- ruthenium tetroxide (RuO₄) (I4̄2m, tetragonal): HSE06+D3 calculated Eg 3.79 eV
- rutile germanium dioxide, ε_biax = -1% in the (110) plane: HSE06 calculated lowest direct band-gap energy E_dir 3.970 eV [lab value: unstrained GeO2 (rutile, P42/mnm): band gap 4.68 eV (10 K, optical absorption)]
- InSbF6 (C2/m): r2SCAN (remark: doubtful) average electron effective mass 0.59 m0
- Sr2LaSi6 (P6/mmm): OFR2 enthalpy of formation -0.46 eV atom⁻¹
- Ge1 O4 Pt1 (I4₁md, tetragonal): SevenNet-l3i5 (machine-learned potential) (remark: without LO-TO splitting) highest Γ-point phonon frequency 747 1/cm
- Ga2 Zn1 (C2/m, monoclinic): HSE06 near-Fermi-level density of states (DOS, window half-width ≈ 0.2 eV) 0.307 states/eV per atom
- Mg3 Te4 Zn1 (P4̄3m, cubic), ε_biax = +3% in the (111) plane: r2SCAN (remark: without LO-TO splitting) highest Γ-point phonon frequency 265 1/cm
- fluorite-type PtSn₂: PET-OMAD-S (machine-learned potential) compression modulus 93 GPa